compound  space group  system  method  remark  result  measured
orthorhombic perovskite ScCrO3(001) slab  -  7.5 Å thick layer  HISS  not the ground state  E_vac − E_VBM 7.06 eV  -
β′-MoO3  P21/c  Ni substituting for Mo (site 1 of 2), 1 in 8  PBEsol+DMFT  -  maximum dynamically screened moment of a d shell in the paramagnetic state 0.081 μ_B; maximum short-time (τ = 0) d-shell moment 1.219 μ_B  -
SrZn2Al5  Immm  -  GGA-PBEsol  without LO-TO splitting  ω_max(Γ) 363 cm⁻¹  -
CsCl-type IrAl  -  point defect Sc_{Ir}, 6.25% Sc-doped  r²SCAN  -  DOS near E_F (about ±0.4 eV) 0.383 states/eV per atom  -
Bi1 O3 Y1  R-3  -  HSE  -  calculated E_g^dir 4.006 eV  Bi1 O3 Y1 (defective fluorite-type cubic, Fm-3m): smallest direct gap 3.6 eV (film, spectroscopic ellipsometry and optical transmission)
As2 S1 Sc6(110) slab  C2/m  10.6 Å thick layer  GGA-PBEsol  -  DOS near E_F (about ±0.2 eV) 1.297 states/eV per atom  -
Co6 Nb2 Ta5(10-11) slab  R-3m  4.2 Å thick layer  r2SCAN+rVV10  -  WF 4.28 eV  -
D0a NbNi3(001) slab  -  4.5 Å thick layer  GGA-PBEsol  -  WF 4.25 eV  -
Ge1 Si2 Ti2 V1  Cmmm  -  HSE  doubtful: it includes the strain energy of another functional's geometry  formation energy from the elements -0.47 eV per atom  -
O2 Sr1 Zn1  P3121  point defect V_{O}×, 36-atom supercell, elemental reference states  r2SCAN+D3(BJ)-ATM  -  formation energy E_f 4.63 eV  -
Ba3 P2 S8  P-3m1  -  GGA-PBEsol  -  median optical transition energy E_med 5.982 eV  -
Hf1 Pt1 S3 Se1  Pm  2D sheet, 2 ML  HSE06+D3  -  calculated E_g^dir 1.818 eV; hole effective mass m_h* harmonically averaged over directions 0.583 m0  -
MgCd3Hg2Te6  C2  Al substituting for Hg (site 2 of 2), 1 in 6  HSE  doubtful  energy of substitution 0.34 eV  -
Al2 Cu1 Pd1  P4/mmm  point defect V_{Pd}×, 32-atom supercell, elemental reference states  GGA-PBEsol  -  formation energy E_f 1.86 eV  -
Hf3Zr3CN3  Cm  neutral N vacancy (site 1 of 3), 30-atom cell  GGA-PBEsol  -  DOS near E_F (about ±0.4 eV) 0.560 states/eV per atom  -
La6 P5 S1  C2/m  point defect V_{P}× (site 2 of 3), 36-atom supercell, elemental reference states  PET-MAD-S 1.6 (machine-learned potential)  -  formation energy E_f 3.96 eV  -